Crystal  Space group  Case  Theory  V/N [Å³ per atom]  measured
InGaAl2P4  Pm  -  r2SCAN  21.6  -
AsRuO₃  R3m  -  LDA  12.5  -
lithium carbide LiC  Immm  -  SCAN  11.6  volume = 11.99 Å³/atom (diffraction)
BN  Fm-3m  -  AM05  5.3  BN (F-43m): volume = 5.91 Å³/atom (diffraction)
hafnium zirconium nitride Hf₃Zr₂N₅  R-3m  (0001) plane strained biaxially by -0.75%  MACE-MPA-0 (machine-learned potential)  11.8  -
barium strontium hafnium oxide BaSrHf₂O₆  P4/mmm  uniaxial strain ∥ [110]: -1%  RPBE  14.7  -
CdBeSeTe  P3m1  -  PBEsol  24.9  -
InAl2Sb2As  P3m1  -  PBEsol  28.9  -
hafnium nitride Hf₄N₃  I4/mmm  (001) plane strained biaxially by -1%  PBEsol  12.8  -
L10 iron platinum  -  under 10 GPa pressure  PET-OMat-S (machine-learned potential)  12.7  FePt (P4/mmm) at ambient pressure: volume = 13.70 Å³/atom (diffraction)
V2WMoS8  P-6m2  -1% uniaxial strain along [1-100]  PBE+D3(BJ)  16.8  -
zirconium platinum sulfide ZrPtS₄  P2/m  (100) plane strained biaxially by -1.5%  PET-OMAD-S+D3(BJ) (machine-learned potential)  18.1  -
zinc sulfide (ZnS)  P3m1  -  PBE+D3(BJ)  19.8  ZnS (16-layer polytype, P63mc): volume = 19.78 Å³/atom (diffraction)
L12 CuPt₃  Pm-3m  -  PBE  14.8  -
lanthanum yttrium platinum silicide LaYPt₄Si₄  Cmmm  uniaxial strain ∥ [100]: +1%  r2SCAN  18.2  -
merenskyite (palladium ditelluride)  -  -  PBEsol  24.5  volume = 23.90 Å³/atom (113 K, diffraction)